Computed values

Formula & Space group & Case & measured & Method & Result \\
\hline
Rh$_{5}$Ti$_{8}$W$_{3}$ & #221 & - & - & r2SCAN meta-GGA & crystal density 10.03 g cm⁻³; energy relative to competing phases 8 meV atom⁻¹; density of states at the Fermi level 0.295 per eV per atom \\
ClHfN & #156 & - & - & r2SCAN+rVV10 & volume per atom 18.2 Å³/atom \\
Rh$_{3}$Si$_{8}$Y$_{8}$ & #6 & - & - & r2SCAN meta-GGA & crystal density 5.27 g cm⁻³; energy relative to competing phases 61 meV atom⁻¹; cohesive energy 5.51 eV per atom; density of states at the Fermi level 0.47 per eV per atom \\
beta-WB & Cmcm & - & WB (I41/amd): bulk modulus 381 GPa (powder, radial X-ray diffraction in a diamond anvil cell to 36 GPa) & DFT (PBE) & bulk modulus B 342 GPa \\
H$_{5}$MgTa$_{3}$ & #8 & - & - & r2SCAN meta-GGA & heat of formation -0.22 eV per atom \\
CsRb4AgBi2 & R-3m & - & - & r2SCAN+rVV10 & heat of formation -0.46 eV per atom \\
Hf$_{7}$N$_{4}$O$_{8}$ & #1 & gap: HSE06, wavelength: 589, thickness: 500 & - & an independent-particle absorption spectrum (r2SCAN+rVV10, shifted to HSE06's gap) & constringence 31.4 \\
N$_{2}$O$_{2}$ThU & #166 & - & - & HSE06 hybrid DFT & calculated E$_{gap}$ 3.58 eV \\